Simulation summary

DFT-r2SCAN gives TiCo2Si6 in P-3m1 (-2% biaxial strain in the (11-20) plane) (remark: doubtful) a strain energy of 10.56 meV per atom.

HISS predicts that RbCl2 in I4/mmm has a conduction-band effective mass of 1.37 m₀.

GW (G0W0@PBEsol) gives B2 cobalt monosilicide (-1.6% [001] uniaxial strain) a calculated VBM–CBM gap of 0.0 eV.

PET-MAD-S 1.6 (machine-learned potential) predicts that Ca3WO6 in Fm-3m has a volume per atom of 14 A^3/atom. When Ca3WO6 (P21/c) is measured, the volume is 12.91 Å³/atom (diffraction).

DFT-PBEsol gives LaRuVSi2 in I-4m2 a calculated VBM–CBM gap of 0.0 eV.

DFT-r2SCAN gives tetragonal InTlIr4U4 in P4/m a DOS near EF (about ±0.2 eV) of 1.228 states/eV per atom, a spin polarization near EF of 47.02 % and a max. atomic spin moment ms of 1.821 μB.

DFT (LDA) gives C24H14N2O2Te2 in P21/c a calculated VBM–CBM gap of 0.7 eV.

HSE06+D3 predicts that monoclinic Zr3HfSe12 in Cm (+1.5% [010] uniaxial strain) has a calculated VBM–CBM gap of 1.3 eV.

DFT-r2SCAN predicts that MoSi2-type AlCr2 has a volume per atom of 12 A^3/atom.

DFT-PBEsol predicts that Cu2GeS3 in Imm2 (at 2.5 GPa) has a calculated VBM–CBM gap of 0.0 eV. Experiment gives Cu2GeS3 (Cc) at ambient pressure a band gap of 1.65 eV (powder, 295 K, quantum-efficiency edge).

PBEsol+DMFT gives tetragonal Sn3Ir4FeLa2 in P-4m2 (fixed La2FeIr4Ge3 cell) a largest screened d-shell local moment in the paramagnetic phase of 2.057 μB and a largest instantaneous d-shell moment m_inst of 2.481 μB.

DFT-PBEsol predicts that tetragonal Sc2BC2 in I4/mmm (+1.5% (001) biaxial strain, out-of-plane dimension fixed) has an average nearest-neighbor distance ⟨dNN⟩ of 1.773 Å, a minimum first-shell coordination distance d_min of C of 1.484 Å and a first-shell C bond distance (max.) of 1.484 Å.

DFT-PBEsol gives a nanosheet of ReZrS4 a work function Φ of 5.9 eV.

DFT-r2SCAN predicts that monoclinic Zr4AsSe5 in C2/m (+2.4% isotropic strain within the (001) plane) has a first-shell Zr bond distance (max.) of 2.826 Å and a relative change in the (001) interplanar spacing of -1.570 %.

HLE17 predicts that trigonal ZnCo3Hf2 in P-3m1 has a DOS near EF (about ±0.4 eV) of 0.481 states/eV per atom, a spin polarization near EF of 14.90 % and a max. atomic spin moment ms of 1.145 μB.

r²SCAN+D3(BJ) gives In3Ga5Se5S3 in P3m1 (at 0.5 GPa) a conduction-band effective mass of 0.16 m₀.